Formula; Space group; Case; experimental value; Functional; Remark; Result
Al8PAs7; Cm; -; -; PBE; doubtful; electron band mass 0.33 m0
trigonal tantalum molybdenum nitride TaMoN2; P3m1, trigonal; neutral interstitial H atom, 32-atom simulation cell; -; r2SCAN; -; density of electronic states g(E) within roughly 0.4 eV on either side of the Fermi level 0.356 states/eV per atom
cubic indium titanium fluoride InTiF4(110) surface; P-43m, cubic; film thickness 7.3 Å; -; PBE; doubtful: the cells may differ in a second way, such as a distortion that only some of them made, so their differences needn't come from the stated change; CBM depth below vacuum 2.84 eV
rhombohedral potassium zinc phosphide K4ZnP2(11-20) surface; R-3m, rhombohedral; film thickness 13.9 Å; -; HSE06@PBE; -; ionisation energy 3.23 eV
face-centered cubic Pt(001) surface; -; film thickness 3.9 Å; Pt (Fm-3m): mean surface energy = 2.28 J/m² (at the melting point); r2SCAN+SOC; -; surface formation energy 2.08 J m⁻²
trigonal silver fluoride Ag2F(10-10) surface; P-3m1, trigonal; film thickness 10.0 Å; -; MS2; -; E_vac − E_F 4.77 eV
trigonal Sn2Ge3Si3; P3m1, trigonal; In-for-Ge substitution (site 3 of 3), on 1 of 12 sublattice sites; -; LDA; doubtful; "net spin magnetization integrated over the cell 0.261 μ_B; largest atomic spin magnetic moment 0.045 μ_B"
hexagonal SnSSe; P63mc, hexagonal; atomically thin sheet, 2L; -; HSEsol; doubtful; ionisation energy 6.90 eV
SnCuO2; -; Ga substituting for Cu in a sheet, 11.1% Ga; -; PBE; -; E_vac − E_F 4.72 eV
orthorhombic hafnium tin oxide HfSn3O8; Immm, orthorhombic; -; -; PBE; -; formation enthalpy -2.02 eV/atom
Na2LiSc3N3Cl3; Cm; -; -; PET-MAD-S 1.6 (machine-learned potential); -; formation enthalpy -1.82 eV/atom
Ga3AlAs2N2; Pm; -; -; RPBE; doubtful: it includes the strain energy of another functional's geometry; enthalpy of mixing ΔH_mix from the Pm end members Ga3AlN4 and Ga3AlAs4 202.4 meV per atom
orthorhombic NbPS; Immm, orthorhombic; -; volume = 16.08 Å³/atom (diffraction); PBE; -; V/N 16.3 A^3/atom
monoclinic titanium iridium silicide Ti3IrSi4; Pm, monoclinic; Ge-for-Si substitution (site 2 of 4), dopant: Ge, 6.25%; -; PBEsol; doubtful: the average over energy may be far from the value at the Fermi level itself, and can even change the other way; density of electronic states g(E) within roughly 0.4 eV on either side of the Fermi level 0.562 states/eV per atom
Ti2SeS3; -; atomically thin sheet; -; PBE; -; "average nearest-neighbor distance 2.434 Å; vertical distance between the top and bottom atoms 3.152 Å; a 3.380 Å; lattice constant b 5.850 Å; average distance d_avg from S to the 3 nearest atoms 2.445 Å; average distance d_avg from Se to the 3 nearest atoms 2.601 Å"
rutile-type SiO2; -; F-for-O substitution, on 1 of 16 sublattice sites; undoped SiO2 (P42/mnm): optical gap = 8.75 eV (single crystal, 290 K, optical absorption threshold); r2SCAN+D3(BJ); -; "theoretical width of the largest electronic gap close to E_F 5.186 eV; theoretical HOMO-LUMO energy gap ΔE_HL 0.000 eV"